Compound; Symmetry; Case; Theory; Remark; Result; experiment
SnTi2Te6; P-31m; -; vdW-DF3-opt1; -; atomic volume 28 Å³/atom; -
Ba2SrZn; Cmm2; -; r2SCAN+SOC; -; electronic density of states near the Fermi level (within about 0.4 eV) 1.127 states/eV per atom; -
La2AsTe; R-3m; +1% biaxial (11-20) strain at constant perpendicular cell length; PET-OMat-S (machine-learned potential); -; lowest zone-center optical phonon frequency (negative if imaginary) 90.23 1/cm; -
V3Mo5; Im-3m; -; DFT-LDA; -; bulk modulus B_0 265 GPa; -
MgZrIrIn; F-43m; -; HSE06 hybrid DFT; -; lowest zone-center optical phonon frequency (negative if imaginary) 131.4 1/cm; -
Sr2GeSiN4; I-4; -; HSE06+BSE; -; refractive index at 589 nm including excitonic effects 2.374; -
NaCaBN2; I-4m2; -; N12; -; ε_s 6; -
SrPdH4; Immm; +3% shear strain between [001] and [100]; HSE06 hybrid DFT; -; "calculated E_g (direct) 3.287 eV; strain energy per atom 0.283 meV atom⁻¹; shear component of the stress tensor 0.244 GPa"; -
BP; P-6m2; under uniaxial strain of -3% in the [1-100] direction, other dimensions fixed; DFT-LDA; -; "strain energy per atom 19.19 meV atom⁻¹; σ (uniaxial, tension positive) -13.50 GPa"; -
ZrTiPd; P4/nmm; (001) in-plane biaxial strain of -0.8%; rev-vdW-DF2; -; atomic volume 18 Å³/atom; -
Ca2AuO2Br; R-3m; (0001) in-plane biaxial strain of -1.5%; AM05; -; atomic volume 19 Å³/atom; -
Sr2SH2; I4/mmm; -; N12; -; "c33 91.57 GPa; c44 11.14 GPa; ν_VRH 0.300; longitudinal wave velocity of the polycrystalline aggregate 4.428 km s⁻¹; polycrystalline transverse sound velocity 2.366 km s⁻¹; Debye temperature derived from elastic moduli 298.5 K"; -
L10 AuCu; P4/mmm; -2.4% uniaxial strain along [001]; optB88-vdW; -; lowest zone-center optical phonon frequency (negative if imaginary) 139.0 1/cm; -
RbMgInBr6; P312; -; HSE06 hybrid DFT; without LO-TO splitting; highest Γ-point phonon frequency 249 1/cm; -
AgAlS2; Pna21; at 2 GPa; r2SCAN+D4; -; atomic volume 20 Å³/atom; AgAlS2 (P3m1) at ambient pressure: volume 18.14 Å³/atom (diffraction)
Ca2PdIn; Cmmm; -; HSE06 hybrid DFT; -; electronic density of states near the Fermi level (within about 0.4 eV) 0.402 states/eV per atom; -